Within r²SCAN, Co23B6 (Fm-3m) is found to have a mean atomic volume of 10 Å3/atom. Measurements on it find a volume of 9.87 Å³/atom (diffraction).
Within r²SCAN+U, the vanadium oxide VO2 (C2, No. 5) is found to have a mean atomic volume of 11 Å3/atom. Measurements on VO2 (P21/c) find a volume of 9.84 Å³/atom (diffraction).
the platinum gallium arsenide Pt8Ga2As (P4/mmm, No. 123) was studied in r²SCAN, where its mean atomic volume equals 15 Å3/atom.
Within r²SCAN, the barium zirconium oxide BaZr2O5 (C2/m, No. 12) is found to have a mean atomic volume of 15 Å3/atom.